Simulation summary

1. Pd8GaAs2 in No. 71: DFT (r2SCAN) V/N 15.3 Å³ per atom
2. RbKLiAs in R3m: r²SCAN+rVV10 V/N 31.6 Å³ per atom
3. Sr2Ca3Ga5Si5 in No. 187: DFT (r2SCAN) V/N 22.4 Å³ per atom
4. TiNi6Ga in No. 123: DFT (r2SCAN) V/N 11.2 Å³ per atom
5. C12H8FN2O2V in No. 2: r²SCAN+rVV10 V/N 9.8 Å³ per atom
6. BaPuPt2As2 in No. 164: DFT (r2SCAN) V/N 23.4 Å³ per atom
7. LaFeGeN in No. 129: DFT (r2SCAN) V/N 16.4 Å³ per atom
8. Ti3Zn in No. 139: DFT (r2SCAN) V/N 16.2 Å³ per atom
9. Y3AlN in No. 63: DFT (r2SCAN) V/N 22.1 Å³ per atom
10. IrF4 in No. 64: r²SCAN+rVV10 V/N 12.1 Å³ per atom
11. AlTiN2 in No. 123: DFT (r2SCAN) V/N 9.0 Å³ per atom
12. Ta5Mo in No. 10: DFT (r2SCAN) V/N 17.6 Å³ per atom
13. Ti3Pd2Al2 in No. 166: DFT (r2SCAN) V/N 15.8 Å³ per atom
14. Tl2CdFeCl6 in No. 99: r²SCAN+U+rVV10 V/N 25.5 Å³ per atom
15. CdNpVO6 in No. 15: DFT (r2SCAN) V/N 14.2 Å³ per atom
16. Tb2Ni2In in No. 65: DFT (r2SCAN) V/N 20.3 Å³ per atom
17. CrBrCl2 in No. 12: r²SCAN+U+rVV10 V/N 23.7 Å³ per atom
18. Cs2RbNiBr6 in No. 164: r²SCAN+U+rVV10 V/N 39.0 Å³ per atom
19. La4Zn5Ge6 in Cmc21: DFT (r2SCAN) V/N 22.3 Å³ per atom
20. Rb2KAlF6 in No. 225: DFT (r2SCAN) V/N 16.2 Å³ per atom
21. Ti5TaIr2 in No. 115: DFT (r2SCAN) V/N 15.8 Å³ per atom
22. SrCaS2 in No. 194: r²SCAN+rVV10 V/N 24.9 Å³ per atom
23. Cr2ZrTaO8 in No. 65: r²SCAN+U V/N 11.0 Å³ per atom
24. BaCaMgSbP in Cmc21: r²SCAN+rVV10 V/N 30.1 Å³ per atom
25. Sr2GeO4 in No. 139: DFT (r2SCAN) V/N 13.0 Å³ per atom
26. Na2MgSi5O12 pyroxene: DFT (r2SCAN) V/N 10.2 Å³ per atom [expt.: volume = 10.20 Å³/atom (diffraction)]
27. Tl2PdBr3Cl in No. 38: r²SCAN+rVV10 V/N 32.3 Å³ per atom
28. BaMgAlSn2 in No. 119: DFT (r2SCAN) V/N 28.4 Å³ per atom
29. C18H20N2O4S2 in P-1: r²SCAN+rVV10 V/N 9.3 Å³ per atom [expt.: volume = 10.05 Å³/atom (293 K, diffraction)]
30. Cs2ZrBi2 in No. 72: r²SCAN+rVV10 V/N 48.5 Å³ per atom
31. Cr2TiO4 in No. 141: r²SCAN+U V/N 12.3 Å³ per atom
32. C18H12CrF6 in No. 2: r²SCAN+rVV10 V/N 9.7 Å³ per atom [expt.: volume = 10.78 Å³/atom (293 K, diffraction)]